According to DFT (r2SCAN), Ta₃Si (I-4, no. 82) (elements: metals) has an energy of the cheapest swap of two unlike atoms of 3.26 eV.
At the DFT (r2SCAN) level, Li₅W₃O₁₁(OH) (P-1, no. 2) shows a computed least direct gap of 4.88 eV.
At the hybrid DFT (HSE06) level, BaPdSe (Cmcm, no. 63) shows a computed band gap of 0.89 eV.
At the DFT (r2SCAN) level, Ba₃Cu₂O₆ (I4/mmm, no. 139) shows a bulk modulus of 100 GPa.
According to hybrid DFT (HSE06), AlPaBr₄Cl₄ (I-4, no. 82) has a computed least direct gap of 3.55 eV.
According to DFT (r2SCAN), Co9ZnGe2 (P63/mmc) has a net moment of 1.21 μB per atom.
At the DFT (r2SCAN) level, Ba2Ca2MgSi2N6 (C2/c) shows a volume of 15.3 Å³ per atom.
In the lab, Ni2Si (P63/mmc) shows a volume of 10.51 Å³/atom (diffraction). At the DFT (r2SCAN) level, dinickel silicide (P-3m1, no. 164) shows a volume of 10.8 Å³ per atom.
According to DFT (r2SCAN), Cu₃Fe₂IrO₆ (C2/m, no. 12) has a shear modulus of 38 GPa and a Young's modulus of 106 GPa.
At the the study of a defect (r²SCAN, against HSE06's band edges) level, an interstitial H atom in Na₂AgSb (Cmcm, no. 63) shows a defect's formation energy in mid-gap, under the growth that favours it of 1.44 eV.
According to DFT (r2SCAN), Th2HfC2Se2 (I4/mmm) has a net moment of 0.00 μB per atom.
At the DFT (r2SCAN) level, a (112)-oriented Ba₁₂H₅F₁₉ surface (P-42m, no. 111) shows a surface energy of 0.39 J/m².
According to DFT (r2SCAN), a (110)-oriented TiNi₁₂Zn₃ surface (Im-3m, no. 229) has a surface energy of 2.31 J/m².
According to DFT (r2SCAN), a (111)-oriented Y₂SnSb surface (Cmcm, no. 63) has a work function of 3.89 eV.
According to DFT (r2SCAN), SmCuPb (P6₃mc, no. 186) has an energy of formation of -0.53 eV per atom.
According to DFT (r2SCAN), the (0001) surface of Zr4C3O2 (R-3m) (slab: large) has an adsorption energy of H by r2SCAN of -0.04 eV.
At the DFT (r2SCAN) level, a (101)-oriented Ba₂CeO₄ surface (Pbam, no. 55) shows a surface energy of 0.68 J/m².
According to DFT (r2SCAN), BBO (Pbcn, no. 60) has an energy of formation of -2.88 eV per atom.
At the derived from HSE06, and from a hydrogen-like model (on r²SCAN+rVV10's band mass), and from the study of a defect (r²SCAN+rVV10, against HSE06's band edges) level, a Si dopant on a Ga site in gallium(III) telluride (I-4, no. 82) shows a formation energy of ionised Si at the conduction-band bottom of 0.01 eV.
According to RPBE, a (0001)-oriented Fe₆SnGe surface (P-6m2, no. 187) has an adsorption energy of C by RPBE of 2.35 eV, an adsorption energy of O by RPBE of -0.33 eV and an adsorption energy of C less that of O by RPBE of 2.68 eV.
According to hybrid DFT (HSE06), ZnIn2Ge3O10 (Amm2) has a computed band gap of 2.34 eV.
According to hybrid DFT (HSE06), Cu3PSe2S2 (Pmn21) has a computed least direct gap of 1.79 eV, a computed band gap with spin-orbit coupling of 1.77 eV, a density of 4.81 g/cm³ and an energy above competing phases of 20 meV/atom.
At the r²SCAN+rVV10 level, Cs₂CuGaAs₂ (Ibam, no. 72) shows a volume of 29.6 Å³ per atom.
According to r²SCAN+rVV10, Na2TaNbTe4 (P-6m2) has a computed band gap of 0.59 eV.
At the an optimally tuned hybrid (PBE-based) level, MgCdTe₂ (I-42d, no. 122) shows a tuned share of exact exchange at short range of 40.5 % and a spread of the Wannier function that it's tuned on of 2.94 Å².
At the DFT (r2SCAN) level, Fe3Co (P4/mmm) shows a shear modulus of 101 GPa and a Young's modulus of 259 GPa.
At the r²SCAN+rVV10 level, SrNi (P6₃/mmc, no. 194) (remark: the magnetic order is undecided) shows a net moment of 0.00 μB per atom.
At the r²SCAN+rVV10 level, Bi₃₁MoAs₁₆S₃₁Cl (Pm, no. 6) shows a density of 7.13 g/cm³, an energy above competing phases of 48 meV/atom and a cohesive energy of 3.18 eV/atom.
According to DFT (r2SCAN), a (113)-oriented IrCu₂Zn₅ surface (P4/mmm, no. 123) has a work function of 4.55 eV.
At the r²SCAN0 level, LiSr₁₅(O₂)₁₆ (Cm, no. 8) shows an energy of formation of -1.97 eV per atom.
At the DFT (r2SCAN) level, GdBeBO₄ (P1, no. 1) shows an energy of formation of -3.15 eV per atom.
At the DFT (PBEsol) level, LuAP (Pnma, no. 62) shows an energy of formation of -3.38 eV per atom.